Computed values

- orthorhombic Br5 Fr4 Rb1 (Immm), (010)-oriented surface, 10.9 Å film: DFT-PBEsol ionization potential 5.6 eV
- trigonal I2 Mg2 Se1 (P-3m1), free-standing 2D crystal, 3 layers: HSE06+D3 calculated smallest direct gap 3.921 eV
- monoclinic WP<sub>2</sub>, (010)-oriented surface, 9.4 Å film: DFT-HSE06 calculated E<sub>gap</sub> 0.0 eV; vs lab value: bulk WP2 (Cmc21): band gap = 0 eV (a metal, no gap)
- Ga6AsP4Sb (P1): DFT-PBEsol cell volume per atom 22 Å³ per atom
- hexagonal As1 Na1 Rb2 (P6<sub>3</sub>/mmc), tin substituting for arsenic, 1 in 8: DD-RSH-CAM (remark: doubtful: the cells may be in different spin or electronic states, so their differences needn't come from the stated change) calculated maximum gap around the Fermi energy 0.720 eV, calculated ε(lowest unoccupied) − ε(highest occupied) 0.720 eV, largest local spin magnetic moment μ<sub>spin</sub> 0.494 μ_B
- Y2Ag2TeS3 (Cm): rSCAN cell volume per atom 24 Å³ per atom
- Ti2Ni3Si4 (P-3m1): DFT-PBEsol formation enthalpy -0.5 eV atom⁻¹
- rhombohedral In2 Se1 Te1 (R-3m): DFT-HSE06 (remark: doubtful: it includes the strain energy of another functional's geometry) formation enthalpy -0.4 eV atom⁻¹